Calculated properties

| compound | space group | system | method | volume [Å³/atom] | measured |
|---|---|---|---|---|---|
| ScGa5InSb7 | R3m, no. 160 | - | SG4 | 30.1 | - |
| CaAg3Ga | I4mm | - | DFT (PBEsol) | 20.3 | - |
| Hf4N4AtBr3 | Fmm2, no. 42 | - | PET-MAD-S 1.6+D3(BJ) (machine-learned potential) | 22.2 | - |
| orthorhombic PbCsBr3 | - | +1.2% uniaxial strain along [100] | DFT (PBEsol) | 36.9 | unstrained PbCsBr3 (Pnma): volume = 39.83 Å³/atom (diffraction) |
| CdZn5MgO7 | Cm, no. 8 | - | DFT (PBEsol) | 12.3 | - |
| delta-SnAu | - | - | HSE06 hybrid DFT | 23.0 | volume = 22.35 Å³/atom (diffraction) |
| Ti2NbZrSi4 | Pm, no. 6 | - | r2SCAN+SOC | 15.7 | - |
| MgHg4Se2Te3 | I-4m2 | - | HSE06 hybrid DFT | 32.6 | - |